Calculations on hexagonal MnAl$_2$Pb intermetallic (No. 194) with MACE-MPA-0 (machine-learned potential) yield a volume of 18.7 Å³ per atom. Calculations on trigonal lithium ytterbium manganese phosphide (LiYbMn$_2$P$_2$) (No. 164) with r2SCAN+rVV10 (remark: not the ground state; doubtful) yield a volume of 13.5 Å³ per atom. Calculations on orthorhombic ordered Sn$_{0.5}$Si$_{0.5}$C$_3$ (No. 38) ([010] axis strained uniaxially by +2%) with rev-vdW-DF2 yield a volume of 15.9 Å³ per atom. Calculations on Zn4InGaO7 (P63/mmc) with r2SCAN yield a volume of 11.8 Å³ per atom. Calculations on B7As3Sb4 (R3) with r2SCAN yield a volume of 16.1 Å³ per atom. Calculations on Sr₂CoWO₆ (Fm3̄m) (+0.8% biaxial strain parallel to (001)) with PBEsol yield a volume of 12.3 Å³ per atom. As measured, unstrained Sr2CoWO6 (P21/c) has a volume of 12.39 Å³/atom (diffraction). With PBEsol, we obtain for monoclinic NiAgRh$_3$ intermetallic (No. 8) a volume of 13.6 Å³ per atom. Calculations on cubic TaMoW$_2$ intermetallic (No. 225) with vdW-DF2 yield a volume of 17.5 Å³ per atom. With r2SCAN+D3(BJ), we obtain for triclinic C$_{10}$H$_{18}$Br$_2$N$_4$Te$_2$Sn (No. 2) a volume of 12.2 Å³ per atom. With HSE06, we obtain for monoclinic Gd$_6$As$_2$P$_3$Te (No. 12) a volume of 25.2 Å³ per atom. With r2SCAN, we obtain for RhLi7 (Fm-3m) a volume of 15.8 Å³ per atom. With PET-MAD-S 1.6 (machine-learned potential), we obtain for Nb6Sn2As (P-62m) a volume of 18.7 Å³ per atom. With HSE06+D3, we obtain for monoclinic O$_2$BrF (No. 9) a volume of 17.3 Å³ per atom. Calculations on CuHgInTe3 (Cm) with r2SCAN yield a volume of 32.0 Å³ per atom. Calculations on cubic diamond (carbon) with PET-MAD-S 1.6 (machine-learned potential) yield a volume of 5.6 Å³ per atom. In the lab, it shows a volume of 5.67 Å³/atom (323 K, diffraction). Calculations on trigonal sodium lithium actinium phosphide (NaLi$_2$AcP$_2$) (No. 164) ([0001] axis strained uniaxially by -1.6%) with PBEsol yield a volume of 19.6 Å³ per atom. Calculations on rhombohedral ordered ZnSn$_{0.5}$Si$_{0.5}$O$_3$ (No. 146) with SevenNet-l3i5 (machine-learned potential) yield a volume of 10.2 Å³ per atom. With SevenNet-l3i5+D3(BJ) (machine-learned potential), we obtain for trigonal AlSiO$_3$ (No. 162) ([1-100] axis strained uniaxially by +2%) a volume of 11.1 Å³ per atom. Calculations on trigonal Hf$_2$CoCu$_3$Al$_2$ intermetallic (No. 156) ([11-20] axis strained uniaxially by +0.8%) with MACE-MPA-0 (machine-learned potential) yield a volume of 15.1 Å³ per atom. With PBEsol, we obtain for RuCo2NiAl2 (P3m1) a volume of 11.7 Å³ per atom. With MACE-MPA-0 (machine-learned potential), we obtain for tetragonal scandium gold arsenide (ScAu$_4$As$_2$) (No. 136) a volume of 20.1 Å³ per atom. With PBEsol, we obtain for orthorhombic ordered Cd$_{0.5}$Hg$_{0.5}$Se$_{0.25}$Te$_{0.75}$ (No. 46) a volume of 33.0 Å³ per atom. Calculations on In4Al2NAs5 (P3m1) with r2SCAN+D3(BJ) yield a volume of 23.9 Å³ per atom. With LDA, we obtain for rhombohedral KBiSeTe (No. 160) a volume of 31.9 Å³ per atom. Calculations on orthorhombic BaSr$_4$Sc intermetallic (No. 38) with PET-OMat-S (machine-learned potential) yield a volume of 49.0 Å³ per atom. With r2SCAN, we obtain for orthorhombic Li$_{12}$As$_2$BiP (No. 44) ([010] axis strained uniaxially by -3.6%) a volume of 16.1 Å³ per atom. With PBEsol, we obtain for monoclinic Nb$_{10}$Mo intermetallic (No. 12) (under 2 GPa) a volume of 17.1 Å³ per atom. Calculations on Rb3RhO4 (I4/mmm) (-1% uniaxial strain along [100]) with PET-OMat-S (machine-learned potential) yield a volume of 20.9 Å³ per atom. With r2SCAN, we obtain for monoclinic ordered In$_{0.4}$Ga$_{0.6}$P$_{0.8}$Sb$_{0.2}$ (No. 8) ([010] axis strained uniaxially by -2.4%) a volume of 23.6 Å³ per atom. Calculations on Ge5Si5C4 (R3m) (at 8 GPa) with r2SCAN yield a volume of 14.2 Å³ per atom. Calculations on tetragonal NbTa$_2$Fe$_3$ intermetallic (No. 123) with r2SCAN yield a volume of 14.4 Å³ per atom. Calculations on NaGaTe2 (P-4m2) with PET-OMat-S (machine-learned potential) yield a volume of 35.5 Å³ per atom.